In experiments on undoped Sr2TiO4 (Ruddlesden-Popper n=1 layered perovskite, tetragonal, I4/mmm), the band gap is 3.33 eV (powder, UV-Vis diffuse reflectance). Calculations on gadolinium at the strontium position (Gd(Sr)) in Ruddlesden-Popper strontium orthotitanate (I4/mmm) (1 in 10) with r2SCANh yield a computed width of the largest electronic gap close to E_F of 3.003 eV and a computed electronic gap between occupied and empty levels of 0.000 eV.
Calculations on nickel at the palladium position (Ni(Pd)) in BaPd2Al3 (P6/mmm) (1 in 12) with r2SCAN+rVV10 yield a ΔE_sub of 1.04 eV.
With HISS+SOC, we obtain for HgPH3 (P2_1/m) a computed band-gap energy of 2.26 eV.
With HSE06 hybrid DFT, we obtain for the (100) surface of CaPdGa2Ge (I4mm) (6.2 Å film) a work function of 3.98 eV.